First-principles data

Ca2CN2I2 (C2/m) | PET-OMAD-S (machine-learned potential) | heat of formation: -1.31 eV atom⁻¹
CrB-type TaB, +1.5% uniaxial deformation along [001] | r²SCAN | a-axis lattice constant: 3.263 Å | b: 8.667 Å | lattice parameter c: 3.203 Å | density ρ: 14.06 g/cm^3 | average nearest-neighbor distance: 2.158 Å | minimum distance from Ta to its nearest neighbors: 2.401 Å; vs observed: TaB (Cmcm): a = 3.276, b = 8.669, c = 3.157 Å (diffraction, on the paper's own axes); unstrained TaB (Cmcm): density = 14.3 g/cm³ (given as specific gravity)
SnSiGe2 (R3m), at 1 GPa | GGA-PBEsol | DOS near E_F (about ±0.2 eV): 0.058 states/eV per atom
RhKSSe (R3m) | PET-MAD-S 1.6 (machine-learned potential) | G_Hill: 33.23 GPa | E_VRH: 84.55 GPa | second-order elastic constant C11: 118.5 GPa | second-order elastic constant C12: 45.62 GPa | second-order elastic constant C13: 34.77 GPa | second-order elastic constant C33: 94.56 GPa
GaZnRhMg (F-43m) | optB88-vdW | minimum optical phonon frequency ω_min at the Γ point (imaginary modes negative): 112.1 cm⁻¹
B4PAs2Sb (R3m), +1% biaxial strain parallel to (11-20), zero out-of-plane strain | GGA-PBEsol | calculated smallest direct gap: 1.561 eV
Pd3TaTi4 (P4/mmm) | HISS | calculated band gap: 0.00 eV
CaIn2P2 (R-3m) | HSE06 | calculated band gap: 1.08 eV